DFT results

crystal & symmetry & case & method & cell volume per atom [Å3/atom] & experimental value \\
\hline
hexagonal Mo2GaN & P-6m2 & - & r2SCAN & 13 & - \\
tetragonal CsIr2Sb2 & I4/mmm & - & r2SCAN+rVV10 & 27 & - \\
monoclinic K15BaO(CN2)7(OH) & Cm & - & r2SCAN+rVV10 & 18 & - \\
monoclinic Zn2SbBr2 & P2_1 & - & r2SCAN & 28 & - \\
SrBe3O4 & P-62c & - & HSEsol & 10 & volume 10.21 Å³/atom (diffraction) \\
monoclinic Y3AlSi5ON10 & P2 & - & r2SCAN0 & 12 & - \\
NaPtSc6I12 & R-3 & - & r2SCAN+rVV10 & 33 & - \\
cubic TlPb15Te16 & Im-3m & - & r2SCAN & 35 & - \\
monoclinic Cu3Zn2SbO6 & C2/m & - & HSE06 & 12 & - \\
LiTi2Ir & P4/nmm & - & PBEsol & 16 & - \\
La4Gd12Al16O47 & Pm & - & r2SCAN & 11 & - \\
monoclinic Pt7Au3Se20 & C2/m & spin polarization neglected & r2SCAN+rVV10 & 21 & - \\
monoclinic La2GaN2 & P2_1/m & - & r2SCAN & 18 & - \\
brucite magnesium hydroxide & P-3m1 & - & r2SCAN & 8 & volume 8.20 Å³/atom (diffraction) \\
tetragonal cobalt disulfide & P4_2/nmc & - & r2SCAN+rVV10 & 19 & CoS2 (Pa-3): volume 14.16 Å³/atom (295 K, diffraction) \\
trigonal BiZnAsO6 & P-31c & - & r2SCAN & 11 & - \\